In experiments on SrZrO3 (Pnma), the volume is 13.79 Å³/atom (diffraction). WC predicts that cubic perovskite strontium zirconium oxide has a volume of 14.2 Å³/atom.
DFT-LDA gives V3S4Se2 (No. 164) a net magnetic moment of 0.13 μB/atom.
r²SCAN+rVV10 gives GeSSe (P3m1) a shear modulus (Hill average) of 24.36 GPa, a Young's modulus (Hill average) of 60.60 GPa, an elastic constant C11 of 150.1 GPa, an elastic constant C12 of 43.43 GPa and an elastic constant C13 of 11.15 GPa.
GGA-PBE gives Y2TiN2O2 (No. 187) (at 2.5 GPa) a lattice constant a of 3.356 Å, a lattice constant c of 9.575 Å, a density of 5.079 g/cm³, a mean distance to the nearest neighbour of 2.144 Å and a mean distance from the Ti site to its 5 nearest neighbours of 1.986 Å.
HSE06 hybrid DFT gives a two-dimensional structure of BiAsSeTe2 an ionization energy of 5.30 eV.
PBE+D3(BJ) gives ordered GaSe0.5S0.5 (No. 187) a lattice constant a of 3.682 Å, a lattice constant c of 15.61 Å, a density of 4.538 g/cm³, a mean distance to the nearest neighbour of 2.407 Å, a shortest distance from S to its first shell of neighbours of 2.369 Å and a longest distance from S to its first shell of neighbours of 2.369 Å.
GGA-PBEsol predicts that In3AlP2Sb2 (No. 160) has a volume of 28.5 Å³/atom.
GGA-PBE gives HfZrTi2O8 (Pmm2) (+1.5% shear strain between [001] and [010]) a theoretical smallest direct gap of 2.203 eV.
PET-MAD-S 1.6+D3(BJ) (machine-learned potential) predicts that tantalum(V) oxide (No. 65) (+1% biaxial strain in the (100) plane) has an energy relative to the unstrained cell of 4.121 meV/atom and a mean in-plane stress, positive in tension of 4.705 GPa.
r²SCAN+D3(BJ)-ATM predicts that ZrPtS4 (No. 10) (+1.6% biaxial strain in the (100) plane) has an energy relative to the unstrained cell of 4.785 meV/atom and a mean in-plane stress, positive in tension of 2.260 GPa.
As measured, YTaO4 (C2/c) has an optical gap of 5.0 eV (single crystal, absorption edge from Tauc plots of polarized transmittance). GGA-PBEsol predicts that YTaO4 (P-4m2) has a theoretical smallest direct gap of 2.791 eV.
GGA-PBEsol gives VHfTaC3 (No. 164) (P-3m1 order with 0% unlike pairs) (remark: doubtful: it includes the strain energy of another functional's geometry) an energy relative to the P-3m1 order with 33% unlike pairs of 19.06 meV/atom.
GGA-PBEsol gives Ti2CSi (R-3m) a density of states within about 0.2 eV of the Fermi level of 0.461 states/eV per atom and a mean Fermi velocity of 4.079 10⁵ m/s.
GGA-PBE predicts that GeSiO4 (Cmmm) (+3% uniaxial strain along [010], other dimensions held) has an energy relative to the unstrained cell of 10.28 meV/atom and a uniaxial stress, positive in tension of 12.18 GPa.
GGA-PBE predicts that Pb3Zn3S2Se4 (No. 99) has a formation energy of -0.39 eV/atom.
PBE+U gives NaCa3V4O12 (No. 148) a formation energy of -2.77 eV/atom.
Experimentally, unstrained Na0.5Bi0.5TiO3 (alloy, rhombohedral perovskite, R3c) has a density of 6.01 g/cm³ (ceramic, X-ray density, powder XRD Rietveld). DFT-LDA predicts that NaBiTi2O6 (P4mm) (+1.5% biaxial strain in the (001) plane) has a lattice constant a of 5.464 Å, a lattice constant c of 3.949 Å, a density of 5.968 g/cm³, a mean distance to the nearest neighbour of 1.966 Å, a shortest distance from Na to its first shell of neighbours of 2.467 Å and a longest distance from Na to its first shell of neighbours of 2.768 Å.
GGA-PBE gives Mg8SSe4Te3 (P3m1) a hole mass (harmonic mean over directions) of 0.551 m_e.
MACE-MPA-0 (machine-learned potential) gives TiZrGe (Cmcm) a shear modulus (Hill average) of 64.46 GPa, a Young's modulus (Hill average) of 163.4 GPa, a highest zone-centre vibration of the computed cell of 239.4 cm⁻¹, a Poisson's ratio (Hill average) of 0.267, a longitudinal speed of sound in a polycrystal of 5.634 km/s and a transverse speed of sound in a polycrystal of 3.175 km/s.
rev-vdW-DF2 gives Ge2Ti2Te5 (No. 164) (+1% uniaxial strain along [11-20]) a density of states within about 0.2 eV of the Fermi level of 0.759 states/eV per atom, an energy relative to the unstrained cell of 0.461 meV/atom and a uniaxial stress, positive in tension of 0.562 GPa.
GGA-PBEsol gives CaPd2P2 (No. 139) (remark: without LO-TO splitting) a highest zone-center phonon frequency of 450 cm-1.
SevenNet-l3i5 (machine-learned potential) predicts that CuIn2Sn2 (No. 15) has a lowest optical phonon at the zone centre (negative if imaginary) of 31.47 cm⁻¹.
GGA-PBE gives ordered Sc0.5Al0.5N (No. 156) a theoretical band gap of 3.16 eV.
GGA-PBE predicts that CoFeF4 (No. 65) has a theoretical band gap of 0.00 eV.